Compound & Symmetry & lab value & Method & Result \\
\hline
orthorhombic perovskite strontium hafnate & Pnma, No. 62 & SrHfO3 (Pnma): band gap = 6.1 eV (film, spectroscopic ellipsometry) & revPBE & theoretical band-gap energy 4.22 eV \\
pyrochlore-type lanthanum zirconate & - & bulk modulus = 168 GPa (powder, synchrotron XRD in a diamond anvil cell) & SCAN & bulk modulus B 170 GPa \\
CsCl-type CsBr & Pm-3m & - & DFT-HSE06 & volume per atom 40.9 Å^3/atom \\
zircon-type dysprosium vanadate & - & - & revPBE & heat of formation -2.91 eV per atom \\